DFT results

formula; symmetry; case; theory; volume per atom [A^3/atom]; observed
Ni4Ag; C2/m; -; BEEF-vdW; 12.6; -
Nb3VO10; P1; -; HSE06; 21.2; -
SrSe2; C2/m; -; r2SCAN; 28.2; -
TaRuPtCu; Pmmm; -; r2SCAN; 14.4; -
SnPt2Se6; P-3m1; -; HSE06+D3(BJ); 21.0; -
LaRh2Pd4; I4/mmm; -; r2SCAN-L; 17.4; -
Ge4Si3C; P3m1; -; LDA; 18.3; -
Sc2CuAg; P4/mmm; -; PBEsol; 17.9; -
NiCu2; I4/mmm; -1.6% uniaxial strain along [110]; PBEsol; 10.9; -
Y2ScInN4; P4mm; (001) biaxial strain, ε = -2%; r2SCAN; 13.2; -
CaRhN; P4_2/mmc; -; r2SCAN; 16.0; -
SrCO3 (strontium carbonate); R3m; uniaxial strain ε = -0.75% along [0001]; BEEF-vdW; 13.6; unstrained SrCO3 (Pnma): volume 12.76 Å³/atom (diffraction)